{"formula": "MoFeB₈", "sg": "C2/m", "xc": "DFT (PBE)", "volume per atom [A^3/atom]": 8.0}
{"formula": "LaAs₂FeO₆", "sg": "R3m", "xc": "PET-OMat-S (machine-learned potential)", "Hill shear modulus [GPa]": 16.45, "E_VRH [GPa]": 45.67, "Poisson's ratio (Voigt–Reuss–Hill average)": 0.388, "longitudinal wave speed cL in a polycrystal [km s⁻¹]": 4.613, "polycrystalline transverse sound velocity [km s⁻¹]": 1.973, "θD from elastic constants [K]": 256.6}
{"formula": "CuV₂As₂O₁₀", "sg": "P2₁/c", "xc": "PBE+U", "total magnetic moment per atom [μB/atom]": 0.07}
{"formula": "Al7P3As2Sb2", "sg": "R3m", "xc": "r2SCAN meta-GGA", "electron effective mass m* [m_0]": 0.35}
{"formula": "TiRuNi₂Si₈", "sg": "P2/m", "case": "under 6 GPa pressure", "xc": "revTPSS", "density of electronic states g(E) within roughly 0.4 eV on either side of the Fermi level [states/eV per atom]": 0.287}
{"formula": "Ag₄CuNiSn₂", "sg": "Pm", "xc": "r2SCAN meta-GGA", "density of electronic states g(E) within roughly 0.2 eV on either side of the Fermi level [states/eV per atom]": 0.378}
{"formula": "SiO₂", "sg": "Cc", "case": "under uniaxial strain of +2% in the [010] direction", "xc": "DFT (PBE)", "volume per atom [A^3/atom]": 16.1, "experimental value": "unstrained SiO2 (Cc): volume = 14.74 Å³/atom (diffraction)"}
{"formula": "ordered BaZr₀.₅Ti₀.₅O₃", "sg": "P4/mmm", "case": "under uniaxial strain of -1% in the [110] direction", "xc": "DFT-LDA", "mean transverse strain ε_trans [%]": 0.257}
{"formula": "RuRhAl2", "sg": "P4/mmm", "xc": "DFT (PBE)", "resistivity–mean free path product in the basal plane [10⁻¹⁶ Ω m²]": 11.19, "out-of-plane (c-axis) ρλ product [10⁻¹⁶ Ω m²]": 11.22}
{"formula": "La₂AgZn", "sg": "P4/mmm", "xc": "SCAN", "remark": "doubtful: it includes the strain energy of another functional's geometry", "ΔEf [eV per atom]": -0.34}
{"formula": "tetragonal WO3", "sg": "P4/ncc", "xc": "DFT (PBEsol)", "D_calc [g/cm3]": 7.113, "cell length a [Å]": 5.241, "experimental value": "a = 5.288, c = 7.863 Å (diffraction); WO3 (monoclinic, P21/c): density = 7.2 g/cm³"}
{"formula": "Bi₅Sb₃", "sg": "R3m", "case": "under uniaxial strain of +0.8% in the [112̄0] direction", "xc": "DFT (PBE)", "volume per atom [A^3/atom]": 35.3}
{"formula": "Sr2AlSbO6", "sg": "Fm-3m", "case": "+1.5% uniaxial strain along [110]", "xc": "HSE06@PBE", "calculated minimum vertical band gap [eV]": 3.518}
{"formula": "Ga2AlSb3", "sg": "P3m1", "xc": "DFT (PBE)", "remark": "doubtful: the gap is so narrow that the bands may be crossed or inverted", "calculated minimum vertical band gap [eV]": 0.078}
{"formula": "hcp Pd", "sg": "P63/mmc", "xc": "DFT (PBE)", "density of electronic states g(E) within roughly 0.2 eV on either side of the Fermi level [states/eV per atom]": 2.449, "mean Fermi speed [10⁵ m/s]": 2.341, "Hill shear modulus [GPa]": 34.89, "E_VRH [GPa]": 97.82, "Poisson's ratio (Voigt–Reuss–Hill average)": 0.402, "longitudinal wave speed cL in a polycrystal [km s⁻¹]": 4.303, "experimental value": "Pd (Fm-3m): Young's modulus = 112 GPa (in tension), longitudinal speed of sound = 4.68 km/s; Pd (fcc (A1), Fm-3m): shear modulus = 43.44 GPa; Pd (fcc, Fm-3m): Poisson's ratio = 0.394"}
{"formula": "MgZn₅S₆", "sg": "Cm", "case": "under uniaxial strain of +1% in the [001] direction", "xc": "HSE06@PBE", "calculated band gap Eg [eV]": 3.29}